LaPt2PO (space group #63), spin polarization neglected by r2SCAN+rVV10 => theoretical density 11.28 g/cc, atomization energy per atom 6.39 eV/atom, N(EF) 0.331 per eV per atom
Cs3KLiInSn3 (space group #9) by HSE06 => calculated Eg 1.2 eV
VSb3S6 (space group #12) by r2SCAN+rVV10 => volume 23 Å3/atom
CaPtTl2 (space group Cmcm) by r2SCAN => bulk modulus 64 GPa
ScInHfS5 (space group P-1) by r2SCAN+rVV10 => theoretical density 4.55 g/cc, decomposition energy ΔEd (compound minus competing phases) 62 meV/atom, atomization energy per atom 5.16 eV/atom
CoRhBi3(0 1 0) surface (space group #65) by LDA => surface formation energy 0.2 J/m2
In2SiS5 (space group #1) by r2SCAN+rVV10 => volume 25 Å3/atom
Co2Zn3 (space group P4132) by r2SCAN => volume 12 Å3/atom
pyrochlore cadmium pyroantimonate(1 1 0) surface, against: water by r2SCAN => ionization potential (semilocal DFT) 7.02 eV, electron affinity (semilocal DFT) 5.74 eV
Cu4HfO4 (space group #71) by r2SCAN => calculated Eg 1.4 eV
Ti2Se (space group #129) by r2SCAN => E_f -0.9 eV/atom
BiSc3Te6 (space group #123) by r2SCAN+rVV10 => magnetization M 0.0 μ_B/atom
ScNi3B (space group #221) by r2SCAN => calculated Eg 0.0 eV
Th2Mn3Al(02-21) surface (space group #166) by r2SCAN => electron work function 3.6 eV
Fe3Sc5O12 (space group P-6m2) by r2SCAN => maximum local moment m_max 3.67 μB, Js 0.00 T, lowest energy among non-FM spin configurations, referenced to FM -296 meV per magnetic atom
MnP-type platinum monogermanide (space group #62) by r2SCAN => volume 16 Å3/atom [expt.: volume = 16.08 Å³/atom (diffraction)]
Er2LuC2 (space group #156) by r2SCAN (remark: 4f moments left out) => maximum local moment m_max 0.05 μB, Js 0.00 T
Sr2SiSe4 (space group #4) by the learned potential PET-MAD, at its own relaxed structure and not DFT's => volume after relaxation with a machine learning potential 28.19 Å3/atom, MLFF-predicted E_form after MLFF relaxation -1.627 eV/atom, energy relative to competing phases from a machine-learning potential at its own optimized geometries -28 meV/atom
Bi2Fe2O7 (space group #46) by r2SCAN => bulk modulus 115 GPa
YMnCoSi2 (space group P4/nmm), (103) surface by r2SCAN => surface formation energy 1.6 J/m2
AuScHfO5 (space group #4) by r2SCAN => volume 12 Å3/atom
Zn4SnO5 (space group #31) by r2SCAN+rVV10 => E_f -1.6 eV/atom
Ti4Ni3Sn4(3 1 0) surface (space group #215), spin polarization neglected by r2SCAN => surface formation energy 1.7 J/m2
Li2Ca2NdYF12 (space group #1) by r2SCAN0 (remark: 4f levels left out) => calculated Eg 11.1 eV